First-principles data

1. rhombohedral Ge1 Si1 in R3̄m, +1.5% axial strain in the [0001] direction: Tersoff (force field) elastic strain energy 2.412 meV per atom, stress along the uniaxial loading direction (positive for tension) 2.412 GPa
2. TaNF in P3m1: PBE+D3(BJ) (remark: doubtful) c lattice constant 4.646 Å
3. α-NiS in P63/mmc: DFT-PBEsol V/N 12.7 Å³/atom; vs experimental value: volume 13.60 Å³/atom (diffraction)
4. monoclinic Al2 Ga1 In1 N4 in Pm: DFT-PBE shortest In nearest-neighbour distance 2.106 Å, longest In–neighbour distance in the first coordination sphere 2.171 Å